Computed values

VSe (space group #194) ([0001] axis strained by +2%, remaining dimensions unchanged) was studied in WC (remark: not the ground state), where its magnetization M equals 1.34 μ_B/atom. N (space group C2/c) (+1% uniaxial strain along [001]) was studied in revPBE0, where its theoretical band gap E$_g$ equals 10.43 eV. Experimentally, N2 (Pa-3) has an optical gap of 8.5 eV (film, 6 K, VUV absorption). LaCsTe$_2$ (space group #160) was studied in PET-OMat-S+D3(BJ) (machine-learned potential), where its lowest ω$_{opt}$(Γ) (< 0 if imaginary) equals 49.52 cm⁻¹, its directionally averaged lattice thermal conductivity κ$_L$ at 300 K equals 1.437 W m⁻¹ K⁻¹, its lattice thermal conductivity κ$_⊥$ (normal to c) at 300 K equals 1.615 W m⁻¹ K⁻¹, its c-axis component of the lattice thermal conductivity tensor at 300 K equals 1.081 W m⁻¹ K⁻¹ and its mean κ$_{lat}$ of the monoisotopic crystal at T = 300 K equals 1.441 W m⁻¹ K⁻¹. Within r2SCAN, ordered Zn$_{0.75}$Hg$_{0.25}$S$_{0.75}$Te$_{0.25}$ (space group #25) (remark: without LO-TO splitting) is found to have an ω$_{max}$(Γ) of 302 cm⁻¹. Within SCAN, PdCsO$_6$Br (space group #149) is found to have a theoretical band gap E$_g$ of 2.05 eV. Within PBEsol, ScWO4 (space group Cmmm) is found to have a bulk modulus B$_0$ of 214 GPa. antiperovskite Co$_4$N ((111) plane strained biaxially by +1.5%) was studied in PBEsol+DMFT, where its long-time d-shell moment in the paramagnet (maximum over sites) equals 1.734 μB and its largest instantaneous d-electron local moment equals 1.925 μB. Within SevenNet-l3i5 (machine-learned potential), Pt$_4$Nb (space group #87) is found to have an E$_{form}$ of -0.60 eV atom⁻¹.